Simulation summary

Compound, Symmetry, Theory, Volume [Å³ per atom], observed
cubic Cd2CaLi, Fm-3m, DFT-PBEsol, 23.0, -
tetragonal AuCuNa4, I422, DFT-r2SCAN, 24.1, -
trigonal LiB2F7, P3, DFT-r2SCAN, 13.0, -
CsInF3, Fm-3m, r2SCAN+rVV10, 20.2, -
trigonal AlMgLiH6, P321, DFT-r2SCAN, 8.8, -
K2TiO3, Cmcm, DFT-r2SCAN, 15.8, -
LiF, P63mc, DFT-r2SCAN, 9.9, LiF (Fm-3m): volume = 8.17 Å³/atom (diffraction)
orthorhombic ordered Na0.5Li0.5Cl, Pmc2_1, r2SCAN+rVV10, 24.0, -
CaTl2Pb, P4/mmm, DFT-PBEsol, 27.6, -
orthorhombic Co2KSe2Br2, Immm, r2SCAN+rVV10, 22.0, -
monoclinic In2NO2Cl5, C2, rev-vdW-DF2, 24.3, -
monoclinic GeO5S, C2/c, r2SCAN+D4, 11.0, -
orthorhombic RuScLa2, Pnma, DFT-PBEsol, 26.1, -
orthorhombic silver nitrite (AgNO2), Imm2, DFT-r2SCAN, 13.4, volume = 14.10 Å³/atom (diffraction)
HfZr2Al, P4/mmm, DFT-PBE, 20.8, -
tetragonal Rh2Nb3Li21Te4, P4/nmm, DFT-r2SCAN, 20.6, -
HgCd3Te2Se2, C2/m, DFT-r2SCAN, 31.1, -
rhombohedral InY2KTe4, R-3m, r2SCAN+rVV10, 34.1, -
Au2Cd, Immm, DFT-r2SCAN, 18.3, -
LiMg2In2, Immm, DFT-r2SCAN, 21.6, -
BaInSn, P63mc, DFT-HSE06, 35.3, -
orthorhombic OsCs2O4, Pnma, DFT-r2SCAN, 23.0, -
monoclinic Cs2Ge2S5, C2/c, r2SCAN+rVV10, 31.1, "volume = 31.46 Å³/atom (294 K, diffraction)"
rhombohedral thallium hexafluoroarsenate (TlAsF6), R-3, r2SCAN+rVV10, 14.4, -